Computed values

With r2SCAN, we obtain for NdRh6Sb4 in No. 187 an average volume per atom of 18.3 Å3/atom.
With r2SCAN, we obtain for Cu2GeMgTe4 in No. 121 an average volume per atom of 28.4 Å3/atom.
With r2SCAN+rVV10, we obtain for HfLa2Se5 in No. 62 an average volume per atom of 24.6 Å3/atom.
Calculations on Ag2Al2TeS3 in C2 with HSE06 yield an average volume per atom of 23.5 Å3/atom.
Calculations on La3Ni2Sn3 in No. 63 with PBEsol yield an average volume per atom of 24.1 Å3/atom.
Calculations on Bi4Nd3Ni3 in No. 220 with r2SCAN yield an average volume per atom of 23.8 Å3/atom.
Calculations on low-temperature AsLi3O4 with r2SCAN yield an average volume per atom of 10.4 Å3/atom.
Calculations on Ge64Pt in No. 166 with r2SCAN yield an average volume per atom of 22.8 Å3/atom.
With r2SCAN+rVV10, we obtain for N3NaSi2 in No. 36 an average volume per atom of 10.5 Å3/atom. Experiment gives it a volume of 10.59 Å³/atom (293 K, diffraction).
Calculations on LaInO in P4/nmm with r2SCAN+rVV10 yield an average volume per atom of 24.4 Å3/atom.
With r2SCAN+rVV10, we obtain for Ba4I3In in No. 13 an average volume per atom of 44.4 Å3/atom.
With r2SCAN+rVV10, we obtain for CeGaNi2 in No. 51 an average volume per atom of 16.4 Å3/atom.
With r2SCAN, we obtain for SmCu2Al in P63/mmc an average volume per atom of 18.1 Å3/atom.
With r2SCAN, we obtain for SiZr2 in No. 140 an average volume per atom of 19.4 Å3/atom. In experiments on it, the volume is 19.29 Å³/atom (diffraction).
With HSE06, we obtain for Cr3O28P8SbZn4 in No. 1 an average volume per atom of 12.6 Å3/atom.
Calculations on InLa2Pd2 in No. 127 with r2SCAN yield an average volume per atom of 24.9 Å3/atom.
Calculations on TaNi2 in I4/mmm with r2SCAN+rVV10 yield an average volume per atom of 12.8 Å3/atom. As measured, TaNi2 (I4/mmm) has a volume of 13.23 Å³/atom (diffraction).
With r2SCAN, we obtain for O5STi in No. 62 an average volume per atom of 13.7 Å3/atom. As measured, it has a volume of 12.95 Å³/atom (298 K, diffraction).
With r2SCAN, we obtain for Ni2In-type GeMnNi an average volume per atom of 13.1 Å3/atom.
Calculations on Cd3SeTe2 in No. 9 with r2SCAN+rVV10 yield an average volume per atom of 32.4 Å3/atom.
Calculations on O11Sr4Zr4 in No. 6 with r2SCAN+rVV10 yield an average volume per atom of 14.5 Å3/atom.
With r2SCAN+rVV10, we obtain for O17Pb15Ti in No. 25 an average volume per atom of 18.6 Å3/atom.
With r2SCAN+U, we obtain for Ca4MnF10 in R-3m an average volume per atom of 13.0 Å3/atom.
Calculations on Li9O16Si2V5 in No. 2 with r2SCAN+U yield an average volume per atom of 8.5 Å3/atom.
Calculations on TiTa4W3 in Pmmm with r2SCAN yield an average volume per atom of 17.0 Å3/atom.
Calculations on spinel MgSe4Tm2 with r2SCAN+rVV10 yield an average volume per atom of 26.9 Å3/atom.
Calculations on N48ReW23 in No. 21 with r2SCAN yield an average volume per atom of 20.7 Å3/atom.
Calculations on Ag3SbSe4 in Pmn21 with HSE06 yield an average volume per atom of 28.0 Å3/atom.
Calculations on AlFeMn in No. 129 with r2SCAN yield an average volume per atom of 13.4 Å3/atom.
With HSE06, we obtain for O3Sr in No. 41 an average volume per atom of 14.4 Å3/atom.
Calculations on B2FeO4 in No. 2 with r2SCAN+U yield an average volume per atom of 8.1 Å3/atom.
With r2SCAN, we obtain for GdO3Sc in No. 185 an average volume per atom of 13.8 Å3/atom. When GdO3Sc (Pnma) is measured, the volume is 12.47 Å³/atom (diffraction).